Calculated properties

VMnAl$_{2}$ (F$\bar{4}$3m), -3% uniaxial strain along [110]
functional: HSE
calculated smallest direct gap: 0.590 eV
energy relative to the unstrained cell: 3.541 meV/atom
uniaxial stress, positive in tension: -3.233 GPa

Ba$_{2}$TiPdO$_{6}$ (Fm$\bar{3}$m), on the lattice of Ba2ZrPdO6
functional: DFT-LDA
calculated smallest direct gap: 0.342 eV

CsBr (P63/mmc), started as P63/mmc
functional: HSE
calculated smallest direct gap: 5.026 eV
experimental value: CsBr (CsCl type, Pm-3m): band gap = 7.3 eV (mostly low-temperature values)

Ba$_{2}$HfO$_{4}$ (I4/mmm)
functional: evGW@r²SCAN
calculated smallest direct gap: 5.400 eV

Zn2STe (R3m)
functional: HSE
calculated smallest direct gap: 1.271 eV

ordered Mg$_{0.75}$Zn$_{0.25}$O (Pm$\bar{3}$m)
functional: HSE
calculated smallest direct gap: 5.301 eV

K2NiF4-type Ba$_{2}$SnO$_{4}$, +1% uniaxial strain along [110]
functional: AM05
calculated smallest direct gap: 3.114 eV

NaInI$_{4}$ (I$\bar{4}$)
functional: PBE0
calculated smallest direct gap: 4.581 eV

akimotoite (MgSiO$_{3}$)
functional: HSE
calculated smallest direct gap: 8.246 eV
experimental value: MgSiO3 (enstatite, Pbca): band gap = 8.8 eV (300 K, normal-incidence specular reflectance)

gamma-TaNO, -3% uniaxial strain along [001]
functional: r²SCAN
calculated smallest direct gap: 2.813 eV
experimental value: unstrained TaNO (C2/m): smallest direct gap = 2.59 eV (powder, optical)

SrAg2Te2 (I4/mmm)
functional: HSE
calculated smallest direct gap: 1.324 eV

AlS (P63/mmc), at 1.5 GPa
functional: DD-RSH-CAM
calculated smallest direct gap: 3.546 eV

RbRhSe2 (R3m), on the lattice of RbRhS2
functional: HSE
calculated smallest direct gap: 2.107 eV

CBrN (Pmmn)
functional: HSE06+D3
calculated smallest direct gap: 6.519 eV

HfTiN$_{2}$O (I4mm), +1.6% biaxial strain in the (110) plane
functional: HSE12
calculated smallest direct gap: 2.783 eV

LiScRhAs (F$\bar{4}$3m)
functional: r²SCAN50
calculated smallest direct gap: 3.069 eV

ordered Cs$_{0.25}$Rb$_{0.75}$Sr$_{0.5}$Ca$_{0.5}$As (Fmm2)
functional: optB88-vdW
calculated smallest direct gap: 1.149 eV

YAlN2 (P3m1), -1.5% biaxial strain in the (10-10) plane
functional: DD-RSH-CAM
calculated smallest direct gap: 3.826 eV

Al$_{3}$B$_{2}$P$_{3}$As$_{2}$ (R3m)
functional: r²SCAN+SOC
calculated smallest direct gap: 0.766 eV

SrMg5As4 (P-3m1)
functional: GGA-PBEsol
calculated smallest direct gap: 1.110 eV

ordered Mg$_{0.4}$Zn$_{0.6}$O (I$\bar{4}$m2), at 6 GPa
functional: HSE
calculated smallest direct gap: 3.236 eV
experimental value: Mg0.4Zn0.6O (alloy, wurtzite, P63mc): optical gap = 4.35 eV (film, 298 K, approximate, excitonic absorption edge, barrier layers, optical transmittance)

CdScAsS (R3m)
functional: GGA-PBEsol
calculated smallest direct gap: 1.640 eV

MgZrSe$_{2}$ (P6$_{3}$/mmc)
functional: GW (G0W0@r²SCAN)
calculated smallest direct gap: 1.285 eV

CdBeSSe (P$\bar{4}$m2)
functional: r²SCAN+D4
calculated smallest direct gap: 2.217 eV